Computed values

Formula, Space group, Case, Functional, Remark, Result, expt.
Hg4CdSe4Te, Imm2, -, DFT (PBEsol), -, E_form -0.24 eV/atom, -
monoclinic GeBiSbTe₄, "Cm, #8", -, r²SCAN+rVV10, -, E_form -0.13 eV/atom, -
trigonal Cd₂MgSSe₂, "P3̄m1, #164", -, r2SCAN meta-GGA, -, volume per atom 21.3 Å^3/atom, -
orthorhombic Mn₃Sn₂, "Pnma, #62", -, r2SCAN meta-GGA, -, magnetic moment 1.88 Bohr magnetons per atom, -
rhombohedral H₄MnP₃NS₆, "R3, #146", -, HISS, -, calculated band gap Eg 3.59 eV, -
Mg5ZrTa3, C2/m, C2/m order with 50% unlike pairs, r2SCAN meta-GGA, -, E_form 0.14 eV/atom, -
hexagonal Ni₈CuAu₃, "P6̄m2, #187", at 6 GPa, DFT (PBEsol), -, cell parameter a 4.132 Å; unit-cell edge length c 9.800 Å; volumetric mass density 12.88 g/cm^3; average nearest-neighbor distance 2.383 Å; min. Cu–1NN distance 2.329 Å; longest center-to-vertex distance in the Cu coordination polyhedron 2.660 Å, -
CIN, Pmmn, -, r²SCAN+D3(BJ), -, bulk modulus B0 10 GPa, -
orthorhombic CaMgCu₄O₆, "Pmm2, #25", -, PET-OMat-S (machine-learned potential), -, lowest zone-center optical phonon frequency (negative if imaginary) 79.17 1/cm, -
tetragonal Mg₄SSeTe₂, "P4̄m2, #115", -, DFT (PBEsol), -, lowest zone-center optical phonon frequency (negative if imaginary) 42.91 1/cm, -
cubic Fe₇InN₂, "Fm3̄m, #225", +1.5% biaxial strain in the (001) plane, DFT-LDA, doubtful, magnetic moment 1.02 Bohr magnetons per atom, -
triclinic C₅₀H₆₀N₄S₂, "P1̄, #2", -, r²SCAN+D3(BJ), -, volume per atom 9.0 Å^3/atom, "volume 9.71 Å³/atom (293 K, diffraction)"